Calculations on Ag1 Hf1 Mg1 Nb1 (space group #99) with PET-MAD-S 1.6 (machine-learned potential) yield a Voigt–Reuss–Hill shear modulus of 20.60 GPa, a VRH-averaged elastic modulus E of 57.51 GPa, an elastic stiffness coefficient c11 of 151.4 GPa, an elastic stiffness coefficient c12 of 42.15 GPa, an elastic stiffness coefficient c13 of 79.90 GPa and an elastic stiffness coefficient c33 of 124.8 GPa. Calculations on Ni3 Pt1 S6 (space group #155) with PET-OMat-S (machine-learned potential) yield a Voigt–Reuss–Hill shear modulus of 42.77 GPa, a VRH-averaged elastic modulus E of 114.5 GPa, a highest Γ-point phonon frequency of the simulation cell of 369.5 cm⁻¹, a relative energy E_rel (reference: R3 ordering) of 2.985 meV/atom, a polycrystalline Poisson's ratio ν (Hill average) of 0.339 and a vL (polycrystal) of 5.422 km s⁻¹. With SevenNet-0 (machine-learned potential), we obtain for Ca1 Se3 Sn2 (space group #164) a Voigt–Reuss–Hill shear modulus of 21.89 GPa, a VRH-averaged elastic modulus E of 57.30 GPa, an elastic stiffness coefficient c11 of 77.73 GPa, an elastic stiffness coefficient c12 of 30.60 GPa, an elastic stiffness coefficient c13 of 41.10 GPa and an elastic stiffness coefficient c33 of 68.39 GPa. With PET-MAD-S 1.6 (machine-learned potential), we obtain for Ga4AlSb5 (space group Cm) a Voigt–Reuss–Hill shear modulus of 27.65 GPa, a VRH-averaged elastic modulus E of 69.85 GPa, a polycrystalline Poisson's ratio ν (Hill average) of 0.263, a Vickers hardness HV from an empirical formula of 4.175 GPa, a vL (polycrystal) of 4.054 km s⁻¹ and a shear sound speed (polycrystalline) of 2.299 km s⁻¹. With PET-OMat-S (machine-learned potential), we obtain for As1 In6 Sb5 (space group #25) a Voigt–Reuss–Hill shear modulus of 18.54 GPa, a VRH-averaged elastic modulus E of 48.15 GPa, a polycrystalline Poisson's ratio ν (Hill average) of 0.298, a Vickers hardness HV from an empirical formula of 2.800 GPa, a vL (polycrystal) of 3.464 km s⁻¹ and a shear sound speed (polycrystalline) of 1.857 km s⁻¹. Calculations on V2Pd3 (space group I4/mmm) with MEAM (force field) yield a Voigt–Reuss–Hill shear modulus of 60.12 GPa, a VRH-averaged elastic modulus E of 165.0 GPa, an elastic stiffness coefficient c11 of 265.3 GPa, an elastic stiffness coefficient c12 of 156.7 GPa, an elastic stiffness coefficient c13 of 206.6 GPa and an elastic stiffness coefficient c33 of 297.3 GPa. With DFT-PBEsol, we obtain for Ag5 Pt3 (space group #65) a Voigt–Reuss–Hill shear modulus of 43.16 GPa, a VRH-averaged elastic modulus E of 119.3 GPa, a total-energy difference E − E_R-3m of 50.84 meV/atom, a polycrystalline Poisson's ratio ν (Hill average) of 0.382, a vL (polycrystal) of 3.927 km s⁻¹ and a shear sound speed (polycrystalline) of 1.714 km s⁻¹. With PET-OMat-S (machine-learned potential), we obtain for K1 S2 V1 (space group #160) a Voigt–Reuss–Hill shear modulus of 13.89 GPa, a VRH-averaged elastic modulus E of 38.46 GPa, an elastic stiffness coefficient c11 of 70.62 GPa, an elastic stiffness coefficient c12 of 63.04 GPa, an elastic stiffness coefficient c13 of 32.06 GPa and an elastic stiffness coefficient c33 of 105.7 GPa. Calculations on Al1 Ca1 Ir1 Zr1 (space group #216) with WC yield a Voigt–Reuss–Hill shear modulus of 50.75 GPa, a VRH-averaged elastic modulus E of 134.3 GPa, an elastic stiffness coefficient c11 of 187.3 GPa, an elastic stiffness coefficient c12 of 96.48 GPa and an elastic stiffness coefficient c44 of 54.65 GPa. Calculations on Cu3 In2 (space group #164) with MACE-MPA-0 (machine-learned potential) yield a Voigt–Reuss–Hill shear modulus of 13.65 GPa, a VRH-averaged elastic modulus E of 38.75 GPa, an elastic stiffness coefficient c11 of 106.0 GPa, an elastic stiffness coefficient c12 of 78.02 GPa, an elastic stiffness coefficient c13 of 56.34 GPa and an elastic stiffness coefficient c33 of 130.2 GPa. Calculations on C1 Cr4 N1 (space group #119) with MACE-MPA-0 (machine-learned potential) yield a Voigt–Reuss–Hill shear modulus of 93.39 GPa, a VRH-averaged elastic modulus E of 245.2 GPa, an elastic stiffness coefficient c11 of 530.9 GPa, an elastic stiffness coefficient c12 of 139.4 GPa, an elastic stiffness coefficient c13 of 115.3 GPa and an elastic stiffness coefficient c33 of 271.5 GPa. As measured, InN (P63mc) has a C12 of 104 GPa (wurtzite, 300 K). As measured, InN (P63mc) has a C11 of 225 GPa (film, grazing-incidence inelastic x-ray scattering), a C13 of 108 GPa (film, grazing-incidence inelastic x-ray scattering) and a C33 of 265 GPa (film, grazing-incidence inelastic x-ray scattering). With DFT (r2SCAN), we obtain for wurtzite InN (space group P63mc) a Voigt–Reuss–Hill shear modulus of 56.75 GPa, a VRH-averaged elastic modulus E of 149.9 GPa, an elastic stiffness coefficient c11 of 223.0 GPa, an elastic stiffness coefficient c12 of 109.9 GPa, an elastic stiffness coefficient c13 of 90.33 GPa and an elastic stiffness coefficient c33 of 228.3 GPa. With DFT (r2SCAN), we obtain for As2 Cu2 Th1 (space group #164) (remark: doubtful: the cell is unstable against strain in DFT) a Voigt–Reuss–Hill shear modulus of 20.92 GPa, a VRH-averaged elastic modulus E of 58.74 GPa, an elastic stiffness coefficient c11 of 187.1 GPa, an elastic stiffness coefficient c12 of 57.15 GPa, an elastic stiffness coefficient c13 of 60.97 GPa and an elastic stiffness coefficient c33 of 183.5 GPa. Calculations on Mn2 Ni1 Si1 (space group #139) with DFT-PBEsol yield a Voigt–Reuss–Hill shear modulus of 97.18 GPa, a VRH-averaged elastic modulus E of 255.6 GPa, an elastic stiffness coefficient c11 of 413.5 GPa, an elastic stiffness coefficient c12 of 98.11 GPa, an elastic stiffness coefficient c13 of 187.7 GPa and an elastic stiffness coefficient c33 of 301.5 GPa. With MACE-MPA-0 (machine-learned potential), we obtain for Au1 Ba1 Si1 Zn2 (space group #107) a Voigt–Reuss–Hill shear modulus of 25.36 GPa, a VRH-averaged elastic modulus E of 67.01 GPa, an elastic stiffness coefficient c11 of 94.99 GPa, an elastic stiffness coefficient c12 of 32.99 GPa, an elastic stiffness coefficient c13 of 55.67 GPa and an elastic stiffness coefficient c33 of 86.86 GPa. With PET-OMat-S (machine-learned potential), we obtain for SrB6 (space group Pm-3m) a Voigt–Reuss–Hill shear modulus of 114.8 GPa, a VRH-averaged elastic modulus E of 274.1 GPa, an elastic stiffness coefficient c11 of 420.1 GPa, an elastic stiffness coefficient c12 of 13.68 GPa, an elastic stiffness coefficient c44 of 76.81 GPa and a polycrystalline Poisson's ratio ν (Hill average) of 0.194. Calculations on Al1 N2 O1 Ta1 (space group #99) (pressurized to 10 GPa) with DFT (r2SCAN) yield a Voigt–Reuss–Hill shear modulus of 56.53 GPa, a VRH-averaged elastic modulus E of 148.6 GPa, an elastic stiffness coefficient c11 of 309.9 GPa, an elastic stiffness coefficient c12 of 113.9 GPa and an elastic stiffness coefficient c13 of 114.9 GPa. Calculations on Cd3 S2 Se1 (space group #160) with PET-OMat-S (machine-learned potential) yield a Voigt–Reuss–Hill shear modulus of 16.79 GPa, a VRH-averaged elastic modulus E of 45.31 GPa, an elastic stiffness coefficient c11 of 73.68 GPa, an elastic stiffness coefficient c12 of 41.41 GPa, an elastic stiffness coefficient c13 of 34.55 GPa and an elastic stiffness coefficient c33 of 82.72 GPa. With PET-OMat-S (machine-learned potential), we obtain for S1 Sn1 Sr3 (space group #221) a Voigt–Reuss–Hill shear modulus of 19.60 GPa, a VRH-averaged elastic modulus E of 47.78 GPa, an elastic stiffness coefficient c11 of 74.34 GPa, an elastic stiffness coefficient c12 of 5.29 GPa, an elastic stiffness coefficient c44 of 13.17 GPa and a polycrystalline Poisson's ratio ν (Hill average) of 0.219. Calculations on ordered Al2S0.5Se2.5 (space group #12) with PET-OMAD-S (machine-learned potential) yield a Voigt–Reuss–Hill shear modulus of 33.40 GPa, a VRH-averaged elastic modulus E of 83.21 GPa, a polycrystalline Poisson's ratio ν (Hill average) of 0.246, a vL (polycrystal) of 4.757 km s⁻¹, a shear sound speed (polycrystalline) of 2.761 km s⁻¹ and a Debye temperature derived from elastic moduli of 334.5 K. With DFT (LDA), we obtain for ordered SrSe0.25Te0.75 (space group #65) a Voigt–Reuss–Hill shear modulus of 25.99 GPa, a VRH-averaged elastic modulus E of 65.11 GPa, a polycrystalline Poisson's ratio ν (Hill average) of 0.253, a vL (polycrystal) of 3.933 km s⁻¹ and a shear sound speed (polycrystalline) of 2.263 km s⁻¹. With PET-MAD-S 1.6 (machine-learned potential), we obtain for Ag1 Ga3 Ir4 (space group #123) a Voigt–Reuss–Hill shear modulus of 72.24 GPa, a VRH-averaged elastic modulus E of 194.2 GPa, an elastic stiffness coefficient c11 of 307.2 GPa, an elastic stiffness coefficient c12 of 154.0 GPa, an elastic stiffness coefficient c13 of 169.5 GPa and an elastic stiffness coefficient c33 of 266.5 GPa. Calculations on Ba2 H1 O3 V1 (space group #71) with DFT (r2SCAN) yield a Voigt–Reuss–Hill shear modulus of 52.82 GPa, a VRH-averaged elastic modulus E of 134.8 GPa, a polycrystalline Poisson's ratio ν (Hill average) of 0.276, a vL (polycrystal) of 5.353 km s⁻¹, a shear sound speed (polycrystalline) of 2.978 km s⁻¹ and a Debye temperature derived from elastic moduli of 401.1 K. With MACE-MPA-0 (machine-learned potential), we obtain for Cd2Hg3S4Se (space group Imm2) a Voigt–Reuss–Hill shear modulus of 14.16 GPa, a VRH-averaged elastic modulus E of 38.60 GPa, a polycrystalline Poisson's ratio ν (Hill average) of 0.362, a vL (polycrystal) of 3.246 km s⁻¹, a shear sound speed (polycrystalline) of 1.508 km s⁻¹ and a Debye temperature derived from elastic moduli of 167.4 K. With MACE-MPA-0 (machine-learned potential), we obtain for Ag1 As1 Cs1 Rb1 (space group #11) a Voigt–Reuss–Hill shear modulus of 6.97 GPa, a VRH-averaged elastic modulus E of 18.13 GPa, a polycrystalline Poisson's ratio ν (Hill average) of 0.301, a vL (polycrystal) of 2.301 km s⁻¹, a shear sound speed (polycrystalline) of 1.229 km s⁻¹ and a Debye temperature derived from elastic moduli of 123.7 K. Calculations on Hf1 N3 Ti1 Zr1 (space group #10) with PET-MAD-S 1.6 (machine-learned potential) yield a Voigt–Reuss–Hill shear modulus of 138.5 GPa, a VRH-averaged elastic modulus E of 344.5 GPa, a polycrystalline Poisson's ratio ν (Hill average) of 0.244, a vL (polycrystal) of 6.762 km s⁻¹, a shear sound speed (polycrystalline) of 3.936 km s⁻¹ and a Debye temperature derived from elastic moduli of 582.2 K. As measured, Ca2SiO4 (phase not stated) has a Young's modulus of 140 GPa. Calculations on K2NiF4-type Ca2SiO4 (space group #139) with DFT-PBEsol yield a Voigt–Reuss–Hill shear modulus of 107.2 GPa, a VRH-averaged elastic modulus E of 264.9 GPa, an elastic stiffness coefficient c11 of 283.6 GPa, an elastic stiffness coefficient c12 of 92.30 GPa and an elastic stiffness coefficient c13 of 109.8 GPa. Calculations on ordered Sr0.8Ca0.2S (space group #139) with PET-OMat-S (machine-learned potential) yield a Voigt–Reuss–Hill shear modulus of 33.16 GPa, a VRH-averaged elastic modulus E of 81.51 GPa, an elastic stiffness coefficient c11 of 92.06 GPa, an elastic stiffness coefficient c12 of 37.66 GPa, an elastic stiffness coefficient c13 of 20.44 GPa and an elastic stiffness coefficient c33 of 110.0 GPa. With DFT-PBEsol, we obtain for H1 I1 O1 Sr1 (space group #12) a Voigt–Reuss–Hill shear modulus of 8.31 GPa, a VRH-averaged elastic modulus E of 22.43 GPa, a polycrystalline Poisson's ratio ν (Hill average) of 0.350, a vL (polycrystal) of 2.944 km s⁻¹ and a shear sound speed (polycrystalline) of 1.414 km s⁻¹. Calculations on Ni5 Os4 (space group #139) with PET-OMat-S (machine-learned potential) yield a Voigt–Reuss–Hill shear modulus of 120.8 GPa, a VRH-averaged elastic modulus E of 314.5 GPa, an elastic stiffness coefficient c11 of 448.4 GPa, an elastic stiffness coefficient c12 of 121.1 GPa, an elastic stiffness coefficient c13 of 209.2 GPa and an elastic stiffness coefficient c33 of 415.5 GPa. With DFT (r2SCAN), we obtain for ordered GaP0.25As0.75 (space group #38) a Voigt–Reuss–Hill shear modulus of 49.99 GPa, a VRH-averaged elastic modulus E of 123.1 GPa, a polycrystalline Poisson's ratio ν (Hill average) of 0.231, a Vickers hardness HV from an empirical formula of 7.548 GPa and a vL (polycrystal) of 5.333 km s⁻¹. With SevenNet-l3i5 (machine-learned potential), we obtain for Ba1 Bi1 O6 Pt1 (space group #162) a Voigt–Reuss–Hill shear modulus of 31.18 GPa, a VRH-averaged elastic modulus E of 82.51 GPa, a highest Γ-point phonon frequency of the simulation cell of 589.5 cm⁻¹, a relative energy E_rel (reference: P312 ordering) of 36.24 meV/atom, a polycrystalline Poisson's ratio ν (Hill average) of 0.323 and a vL (polycrystal) of 4.140 km s⁻¹.